Q: What does PBEsol give for YFe4Ge2 (space group P42/mnm)?
A: The density of states within about 0.4 eV of the Fermi energy is 0.913 states/eV per atom, the DOS spin polarization near E_F is -16.78 % and the largest atomic spin magnetic moment is 0.993 μ_B.
In experiments on YFe4Ge2 (Pnnm), the ordered moment is 0.63 μB (polycrystal, for Fe, 1.5 K, neutron powder diffraction).

Q: What does PET-OMat-S (machine-learned potential) give for Ga substituting for Cu (site 1 of 2) in Cu3AsS4 (space group Pmn21) (1 in 12)?
A: The energy of substitution is -0.18 eV.

Task: estimate the rMS-RPBEl result for Np2O2IBr (space group Imma).
Answer: magnetization M 1.33 μB per atom

Q: What does OFR2 give for neutral v_F (site 4 of 4) in GaF3 (gallium(III) fluoride) (space group #63) (24-atom supercell, Ga-rich conditions) (remark: doubtful: it includes the strain energy of another functional's geometry)?
A: The defect formation energy is 1.89 eV.

Q: What does HSE06 give for Li_Pt in Pt2CuAl (space group #123) (site fraction 1/16)?
A: The density of states within about 0.4 eV of the Fermi energy is 0.175 states/eV per atom.

Q: What does MS-B86bl give for MoPd3 (space group #166)?
A: The density of states within about 0.2 eV of the Fermi energy is 0.990 states/eV per atom and the mean Fermi velocity ⟨v_F⟩ is 4.105 10⁵ m/s.

Q: What does r²SCAN-L give for the (11-20) surface of Pt2SnBi (space group P-6m2) (4.2 Å film) (remark: doubtful)?
A: The density of states within about 0.2 eV of the Fermi energy is 0.297 states/eV per atom.

Task: estimate the MEAM (force field) result for the (110) MoPd8 surface (space group #139) (thickness t = 17.4 Å).
Answer: γ_surf 1.62 J/m^2

Task: estimate the r²SCAN+SOC result for neutral N_i in Ta8Mo (space group #139) (27-atom simulation cell) (remark: doubtful).
Answer: density of states within about 0.4 eV of the Fermi energy 1.014 states/eV per atom

Q: What does PBEsol give for the (11-20) surface of FeCo5Pd (space group R3m) (3.8 Å film)?
A: The γ_surf is 2.55 J/m^2.

Task: estimate the LDA result for Ge_O in scheelite-type barium molybdate(VI) (site fraction 1/16) (remark: doubtful: it includes the strain energy of another functional's geometry).
Answer: energy of substitution 7.31 eV

Task: estimate the PBEsol+D3(BJ) result for the (11-20) Sr3NBi surface (space group #194) (thickness t = 10.9 Å).
Answer: electron work function 1.41 eV

Task: estimate the r²SCAN+rVV10 result for the (110) VSnS4 surface (space group #74) (thickness t = 9.8 Å) (remark: doubtful: it includes the strain energy of another functional's geometry).
Answer: γ_surf 0.36 J/m^2

Q: What does rSCAN give for Ag_Ti in L12 TiIr3 (space group #221) (site fraction 1/8)?
A: The density of states within about 0.4 eV of the Fermi energy is 0.799 states/eV per atom.

Task: estimate the PBEsol result for Se_O (site 4 of 4) in BaH2O7Br2 (space group #15) (site fraction 1/14) (remark: doubtful: this method may have relaxed the cell to another structure than the given one).
Answer: energy of substitution 2.35 eV

Q: What does HISS give for the (010) Cu2GeS2Se surface (space group #44) (thickness t = 5.6 Å)?
A: The conduction band minimum below the vacuum level is 4.49 eV.

Q: What does HISS give for the (11-20) Cd2Hg3S2Te3 surface (space group #160) (thickness t = 4.4 Å)?
A: The ionization potential (IP) is 6.00 eV.

Q: What does PBEsol give for a neutral Te vacancy (8-fold site) in K6MnTe4 (space group P63mc) (44-atom cell, from the pure elements)?
A: The defect formation energy is 3.54 eV.

Q: What does mBEEF give for Te substituting for Si in Mg2SiO4 (space group Fd-3m) (1 in 8) (remark: doubtful: it includes the strain energy of another functional's geometry)?
A: The energy of substitution is 7.12 eV.

Task: estimate the r²SCAN+rVV10 result for ZrSnTe4 (space group #36).
Answer: conduction-band effective mass 0.37 mₑ

Q: What does HSE06 give for Sn_In in Sr2Pt4Zn3In (space group #115) (site fraction 1/4)?
A: The density of states within about 0.4 eV of the Fermi energy is 0.302 states/eV per atom.

Task: estimate the HSE06 result for Al substituting for Pt in LaPtAs (space group P63/mmc) (1 in 8).
Answer: density of states within about 0.4 eV of the Fermi energy 0.383 states/eV per atom

Task: estimate the TM result for In_Zr in c-trizirconium tetranitride (site fraction 1/12) (remark: doubtful: it includes the strain energy of another functional's geometry).
Answer: energy of substitution 5.77 eV

Task: estimate the HSE06+D3(BJ) result for Pd_Si in orthorhombic silicon(IV) selenide (site fraction 1/16) (remark: doubtful: it includes the strain energy of another functional's geometry).
Answer: energy of substitution 2.78 eV